We ran HSE06 on NaCl-type thulium monotelluride (4f electrons in the valence) (remark: without LO-TO splitting) and found that its highest optical phonon frequency at Γ is 101 1/cm. Experimentally, it has a zone-centre TO phonon of 115 cm⁻¹ (IR reflectivity).

When antimony selenoiodide [#62] is calculated with r2SCANh, the atomic volume is 33.8 Å³ per atom. Experiment gives it a volume of 31.15 Å³/atom (diffraction).